Simulation summary

Formula & Symmetry & System & Method & Remark & Highest-frequency Γ mode without LO–TO splitting [cm^-1] & measured \\
\hline
Ti2CuAl3 & R-3m & +0.75% biaxial strain in the (11-20) plane & r2SCAN & without LO-TO splitting & 528 & - \\
Ga2Sc3N5 & C2/m, #12 & - & PBEsol & without LO-TO splitting & 661 & - \\
MoPt2Au2 & P-3m1, #164 & [1-100] axis strained uniaxially by +1% & EAM (force field) & without LO-TO splitting & 189 & - \\
ZrNi2Si2 & I4/mmm & - & PBEsol & without LO-TO splitting & 501 & - \\
TaGe2 & Fddd, #70 & - & HSE06 & without LO-TO splitting & 282 & - \\
In4Sb3Bi & P-43m, #215 & ε_biax = +4.5% in the (001) plane, all other strains zero & BEEF-vdW & without LO-TO splitting & 133 & - \\
NiAg5 & Cmmm, #65 & - & HSE06 & without LO-TO splitting & 174 & - \\
K2NiF4-type Ca2SiO4 & - & ε_biax = +2% in the (100) plane, all other strains zero & HSE06 & without LO-TO splitting & 729 & - \\
Zn3AsCl2I & Pm, #6 & in the Zn3PCl2I lattice & r2SCAN & without LO-TO splitting & 303 & - \\
AgTlTe & P4/nmm, #129 & - & PET-OMat-S (machine-learned potential) & without LO-TO splitting & 103 & - \\
YRhC2 & Amm2, #38 & [010] axis strained uniaxially by -2% & PBEsol & without LO-TO splitting & 1424 & - \\
Hf2NbVN2 & Pm & - & SevenNet-l3i5 (machine-learned potential) & without LO-TO splitting & 569 & - \\
CoGaS & Pmn2_1, #31 & in the IrGaS lattice & r2SCAN & without LO-TO splitting & 360 & - \\
Ni2AuCd & P4/mmm, #123 & [100] axis strained uniaxially by +0.5% & HSE06 & without LO-TO splitting & 217 & - \\
YNiB2 & Amm2 & - & HSE06 & without LO-TO splitting & 1038 & - \\
MgTlBiCl6 & P312, #149 & (11-20) biaxial strain, ε = -2.4% & r2SCAN & without LO-TO splitting & 273 & - \\
BaPb2N2 & P-3m1, #164 & in the BaCd2N2 lattice & PBEsol & without LO-TO splitting & 444 & - \\
WRh2 & Immm, #71 & - & HSE06 & without LO-TO splitting & 235 & - \\
BaY2O4 & Cmcm, #63 & - & HSE06 & without LO-TO splitting & 584 & - \\
Mg2GeO4 & Imma & +1% uniaxial strain along [001] & r2SCAN & without LO-TO splitting & 798 & unstrained Mg2GeO4 (Fd-3m): highest zone-centre phonon = 777 cm⁻¹ (powder, Raman) \\
Ga4PAsSb2 & Pmm2, #25 & [010] axis strained uniaxially by +1.5% & vdW-DF3-opt2 & without LO-TO splitting & 310 & - \\
CaGa2S2Te2 & C2 & - & PBEsol & without LO-TO splitting & 349 & - \\
InGa2P2As & I-4m2, #119 & - & PET-OMat-S (machine-learned potential) & without LO-TO splitting & 335 & - \\
InGeGaTe3 & I4mm, #107 & (100) biaxial strain, ε = -1% & r2SCAN & without LO-TO splitting & 156 & - \\
In3GaAl2Sb6 & P3m1, #156 & - & PBEsol & without LO-TO splitting & 311 & - \\
YZr2N3 & P-3m1 & - & r2SCAN & without LO-TO splitting & 484 & - \\
MgTi2Cr & P4/mmm, #123 & - & r2SCAN & without LO-TO splitting & 310 & - \\
Mn5Mo & C2/m, #12 & - & r2SCAN & doubtful; without LO-TO splitting & 266 & - \\
TaNb2Pd3 & P4/mmm, #123 & - & SG4 & without LO-TO splitting & 212 & - \\
Co7Ga & Fm-3m, #225 & - & HSE06 & without LO-TO splitting & 314 & - \\
VWSi2C4 & P3m1 & on the lattice of HfWSi2C4 & PET-OMAD-S (machine-learned potential) & without LO-TO splitting & 707 & - \\
LuCuGa & P6_3/mmc, #194 & - & r2SCAN & without LO-TO splitting & 227 & - \\